Computed values

crystal, space group, system, method, remark, volume per atom [A^3/atom], lab value
TiWO4, Cmmm, "SL with (m, n) = (1, 1)", GGA-PBE, -, 11.1, -
PtNiSiGe, Pm, "SL with (m, n) = (1, 1)", PET-OMat-S (machine-learned potential), -, 14.6, -
ZrTiWN3, P3m1, -, PET-MAD-S 1.6 (machine-learned potential), doubtful: it relaxed to a cell whose proportions differ from the given one's by over 8%, 10.6, -
ordered AlP0.25As0.5Sb0.25, Amm2, -, PET-OMAD-S+D3(BJ) (machine-learned potential), -, 23.0, -
HfSn3Se8, R-3m, -, r²SCAN, -, 27.0, -
ordered In0.5Ga0.5P0.5Sb0.25As0.25, P3m1, "SL with (m, n) = (1, 1)", GFN1-xTB (tight binding), -, 25.8, -
LaPd2Ge2, I4/mmm, -, r²SCAN, -, 19.5, -
NbSb2, C2/m, -, WC, -, 22.7, "volume 22.25 Å³/atom (130 K, diffraction)"
A-type La2O3, -, -, r²SCAN, -, 16.4, La2O3 (Ia-3): volume 18.62 Å³/atom (diffraction)
GaBP2O8, P-4, "SL with (m, n) = (1, 1)", GGA-PBEsol, -, 12.5, -
SrPtAs, P63/mmc, -, LDA, -, 22.6, -
SnCdS2, R-3m, -, GGA-PBEsol, -, 21.8, -